DFT results

Sr₂NiWO₆ (I4/m) by r2SCAN+U → volume per atom 12 Å³/atom; vs experiment: volume 12.22 Å³/atom (diffraction)
K₂CuRhCl₆ (R3̄) by rev-vdW-DF2 → crystal density 3.41 g cm⁻³, formation energy ΔE_cp relative to the most competing phases 20 meV atom⁻¹
SnO doped to 10^17 cm⁻³ with sodium and grown at 300 °C with the anion chemical potential a fraction 1 of the way from the anion-poor to the anion-rich limit by VASP (PBEsol with hybrid band edges) → acceptor depth 0.0606 eV
WS2: monolayer WS2 with 1 O and 2 H added, and 2 W removed, structure 80d00f by DFT-r2SCAN → total energy change from the initial state -1.68 eV
Ba₃AgTaO₆ (R3̄c) by DFT-r2SCAN → E_form -2.7 eV atom⁻¹
Mo₂N₃ (P6̄m2) by r2SCAN+rVV10 → net spin moment 0.0 μB per atom
Ru: the Ru(0001) surface with 2 Cl and 1 Cu added, and 1 Ru removed, structure 3ee14e by DFT-r2SCAN → total energy change from the initial state -0.36 eV
NdMnPO (P4/nmm) by DFT-HSE06 (remark: 4f levels left out) → calculated energy band gap 1.7 eV
CeBC (C2/m) by r2SCAN+rVV10 → volume per atom 14 Å³/atom
Y₂Co (I4/mcm) by DFT-PBE → E_form -0.1 eV atom⁻¹
BiBr₃ (C2/m) by r2SCAN+D4 → volume per atom 36 Å³/atom; vs experiment: volume 36.37 Å³/atom (diffraction)
ZrGaSn (Cmmm) by DFT-r2SCAN → E_form -0.5 eV atom⁻¹
Li₂Hf₄Tc₃ (I4/mmm) by r2SCAN+rVV10 → net spin moment 0.0 μB per atom
Ru2Si (Pnma) by DFT-r2SCAN → volume per atom 13 Å³/atom
KBe4P3 (P4/mmm) by r2SCAN+rVV10 → net spin moment 0.0 μB per atom
Mg₃PCl₃ (Pm3̄m) by r2SCAN+rVV10 → crystal density 2.49 g cm⁻³, formation energy ΔE_cp relative to the most competing phases 44 meV atom⁻¹, cohesive energy E_c 3.53 eV atom⁻¹
layered perovskite K₂La₂Ti₃O₁₀ by DFT-r2SCAN → E_form -3.3 eV atom⁻¹
HgCr2O7 (C2) by r2SCAN+rVV10 → E_form -1.5 eV atom⁻¹
Sr2GaSbO6 (Fm-3m) by DFT (LDA) → crystal density 6.50 g cm⁻³; vs experiment: Sr2GaSbO6 (tetragonal, I4/m): density 6.22 g/cm³
NaAl₃Ti₂O₉ (R3̄) by DFT-r2SCAN → net spin moment 0.0 μB per atom
negatively charged NV center in cubic SiC strained by (+1.45%, +1.45%, −1.1%) by r2SCAN with broken-symmetry determinants → singlet–triplet gap (E_S − E_T) 0.18 eV
Pt overlayer on Re/Ru(0001) (−2% applied strain, 220 °C) by RPBE → centre of gravity of the d band -3.06 eV, E_exch with layer 2 (minimum) 0.19 eV, E_ad of CO -0.819 eV
Ni₂TaAl (Fm3̄m), (111)-oriented surface, non-spin-polarized by DFT-r2SCAN → γ_surf 2.3 J/m2
Cs₂PbI₂Cl₂ (I4/mmm) by r2SCAN+rVV10 → volume per atom 43 Å³/atom
Y₂ZrSb₂ (I4/mmm) by r2SCAN+rVV10 → E_form -1.1 eV atom⁻¹
Li₃YBr₆ (C2/m) by r2SCAN+rVV10 → calculated energy band gap 4.5 eV
tetragonal YOF by DFT-r2SCAN → net spin moment 0.0 μB per atom
KCoS₂ (R3̄m) by r2SCAN+rVV10 → calculated min. direct gap 1.43 eV
LiAlSnSe4 (I-4), (110) surface by r2SCAN+rVV10 → γ_surf 0.6 J/m2
H|Ge2|H at −2.5% strain with 6×10¹² electrons per cm² by our DFT code (LDA, rigid bands) → electric-field-induced band gap shift -9 meV, gate bias 1.60 V, capacitive equivalent oxide thickness (CET) 2.15 nm
Ge, doped with 10^15.1 cm⁻³ Ga, grown at 600 °C by VASP (PBEsol) (remark: an upper limit) → log₁₀(compensating charge density/cm⁻³) 12
Ni2Ga3 (P-3m1) by DFT-r2SCAN → volume per atom 14 Å³/atom; vs experiment: volume 13.89 Å³/atom (diffraction)